First-principles data

LiSbS2 in P3m1 / r²SCAN / E_f -0.68 eV atom⁻¹
InGa3O6 in Cm, at 4.5 GPa / LDA (remark: doubtful) / reciprocal of the direction-averaged inverse hole effective mass 0.841 mₑ
Ba2CrO4 in Pnma, #62 / PBE+U / magnetization M 0.29 μB/atom
SrIn2Ag in P4/mmm, +1.5% uniaxial strain along [100] / GGA-PBEsol (remark: doubtful) / strain energy E_s 0.930 meV/atom
SrAgSeH in P4/nmm, #129 / PET-MAD-S 1.6 (machine-learned potential) / softest optical mode frequency at q = 0 (negative if unstable) 34.13 cm-1
zincblende GaAs in F-43m, #216, ε_biax = -2.4% in the (001) plane, all other strains zero / GFN1-xTB (tight binding) (remark: without LO-TO splitting) / highest-frequency Γ mode without LO–TO splitting 235 cm-1; vs experiment: unstrained GaAs (F-43m): highest zone-centre phonon 269.1 cm⁻¹ (polycrystal, 295 K, micro-Raman)
Y2TiSiO7 in Cm, #8 / r²SCAN (remark: doubtful) / reciprocal of the direction-averaged inverse hole effective mass 3.924 mₑ
Ba2ZrTiO6 in Amm2, #38 / GGA-PBEsol (remark: doubtful) / reciprocal of the direction-averaged inverse hole effective mass 1.323 mₑ
KTaO3 in Pm-3m, -1.2% biaxial strain in the (001) plane / GGA-PBEsol (remark: doubtful) / reciprocal of the direction-averaged inverse hole effective mass 1.429 mₑ
CuInO2 in P6_3/mmc, #194, cell parameters taken from CuGaO2 / GGA-PBEsol / softest optical mode frequency at q = 0 (negative if unstable) -44.33 cm-1 / direction-averaged optical dielectric constant 5.775 / direction-averaged n(0) 2.403
NiAgIn in P63/mmc, on the lattice of NiCuIn / WC / magnetization M 0.00 μB/atom
WS2 in P6_3/mmc, #194, under biaxial strain of +1% in the (0001) plane / GFN1-xTB (tight binding) / volume per atom 17.4 Å³/atom; vs experiment: unstrained WS2 (P63/mmc): volume 17.68 Å³/atom (diffraction)